Simulation summary

At the r²SCAN+rVV10 level, tetragonal Zn2GeSiSb4 in I-4 (remark: without LO-TO splitting) shows a highest phonon wavenumber at q = 0 (without LO–TO splitting) of 337 cm^-1.
At the r2SCAN meta-GGA level, rhombohedral Rb2Sr2W3O12 in R-3 (remark: without LO-TO splitting) shows a highest phonon wavenumber at q = 0 (without LO–TO splitting) of 914 cm^-1.
At the r²SCAN+rVV10 level, orthorhombic RaHfS3 in Pnma (remark: without LO-TO splitting) shows a highest phonon wavenumber at q = 0 (without LO–TO splitting) of 361 cm^-1.
At the r2SCAN meta-GGA level, CdZrF6 in Fm-3m (remark: without LO-TO splitting) shows a highest phonon wavenumber at q = 0 (without LO–TO splitting) of 645 cm^-1.
As measured, Bi2WO6 (Pca21) has a highest zone-centre phonon of 816 cm⁻¹ (orthorhombic Aurivillius, powder, 300 K, Raman). At the r2SCAN meta-GGA level, orthorhombic bismuth tungstate in Pca2_1 (remark: without LO-TO splitting) shows a highest phonon wavenumber at q = 0 (without LO–TO splitting) of 985 cm^-1.
At the HSE06 hybrid DFT level, CaZnSi in F-43m (remark: without LO-TO splitting) shows a highest phonon wavenumber at q = 0 (without LO–TO splitting) of 307 cm^-1.
According to r2SCAN meta-GGA, Sm2Hf2O7 in Fd-3m (remark: without LO-TO splitting) has a highest phonon wavenumber at q = 0 (without LO–TO splitting) of 784 cm^-1.
At the r2SCAN meta-GGA level, orthorhombic CsLi4Cl5 in Pmc2_1 (remark: without LO-TO splitting) shows a highest phonon wavenumber at q = 0 (without LO–TO splitting) of 439 cm^-1.
At the r2SCAN meta-GGA level, monoclinic Na3Ga5S6 in C2/m (remark: without LO-TO splitting) shows a highest phonon wavenumber at q = 0 (without LO–TO splitting) of 364 cm^-1.
When BaReH9 (P63/mmc) is measured, the highest zone-centre phonon is 1991 cm⁻¹ (powder, Raman spectroscopy). According to r2SCAN meta-GGA, hexagonal barium nonahydridorhenate in P6_3/mmc (remark: without LO-TO splitting) has a highest phonon wavenumber at q = 0 (without LO–TO splitting) of 2130 cm^-1.
At the r2SCAN meta-GGA level, monoclinic Mg2NbN3 in Cm (remark: without LO-TO splitting) shows a highest phonon wavenumber at q = 0 (without LO–TO splitting) of 708 cm^-1.
At the r2SCAN meta-GGA level, cubic perovskite RbMgF3 in Pm-3m (remark: without LO-TO splitting) shows a highest phonon wavenumber at q = 0 (without LO–TO splitting) of 405 cm^-1.